Computed values

| Formula | Symmetry | System | measured | Theory | Result |
|---|---|---|---|---|---|
| BaTeI | Immm | - | - | GW (G0W0 from HSE06) | calculated smallest valence-to-conduction band gap at the same k-point 3.005 eV |
| VF₅ (vanadium(V) fluoride) | P4/n | - | - | MS-PBEl | calculated smallest valence-to-conduction band gap at the same k-point 3.770 eV |
| Cu₂SiTe₃ | Cmc2₁ | - | - | HISS+SOC | calculated smallest valence-to-conduction band gap at the same k-point 1.405 eV |
| Ba₂SnO₄ (dibarium stannate) | P2₁/m | under 4 GPa | - | DSH | calculated smallest valence-to-conduction band gap at the same k-point 6.213 eV |
| Ni2GeO6 | C2/m | - | - | HSE06 | calculated smallest valence-to-conduction band gap at the same k-point 2.895 eV |
| CaZn₃SeTe₃ | R3m | (0001) plane strained biaxially by +0.8% | - | HSEsol | calculated smallest valence-to-conduction band gap at the same k-point 2.067 eV |
| La3CuSnSe7 | P63 | -4.5% uniaxial strain along [11-20], other dimensions held | - | LDA | calculated smallest valence-to-conduction band gap at the same k-point 1.157 eV |
| Mg₂Pb₂SnS₅ | R3m | uniaxially strained by +2.4% along [0001], zero transverse strain | - | MS0 | calculated smallest valence-to-conduction band gap at the same k-point 1.283 eV |
| RbNaAuSb | Ama2 | - | - | r²SCAN | calculated smallest valence-to-conduction band gap at the same k-point 1.086 eV |
| Ga₇AlS₈ | P3m1 | +1% uniaxial deformation along [11-20] | - | rVV10 | calculated smallest valence-to-conduction band gap at the same k-point 1.121 eV |
| BaSrSi | F-43m | - | - | MS-PBEl | calculated smallest valence-to-conduction band gap at the same k-point 0.422 eV |
| SiO₂ (silicon(IV) oxide) | Cc | (010) plane strained biaxially by +1.6% | unstrained SiO2 (P42/mnm): optical gap 8.75 eV (single crystal, 290 K, optical absorption threshold) | HISS | calculated smallest valence-to-conduction band gap at the same k-point 8.403 eV |
| Cd₃ZnSe₄ | R3m | - | - | mBEEF | calculated smallest valence-to-conduction band gap at the same k-point 1.255 eV |
| CdO (cadmium monoxide) | I4/m | +2.4% uniaxial deformation along [100] | unstrained CdO (rock salt, Fm-3m): smallest direct gap 2.3 eV | HSE06 | calculated smallest valence-to-conduction band gap at the same k-point 1.572 eV; strain energy 1.998 meV atom⁻¹; σ_uniaxial (tensile > 0) 1.471 GPa |
| Cu₂CdGeSeTe₃ | Cm | (001) plane strained biaxially by -0.75% | - | HSE06 | calculated smallest valence-to-conduction band gap at the same k-point 0.734 eV; strain energy 0.626 meV atom⁻¹; average of the two in-plane principal stresses (tension taken as positive) -0.489 GPa |
| wurtzite boron monophosphide | - | +3% uniaxial deformation along [11-20] | BP (F-43m): smallest direct gap 4.25 eV (film, photo- and electroreflectance) | HSE06 | calculated smallest valence-to-conduction band gap at the same k-point 3.272 eV |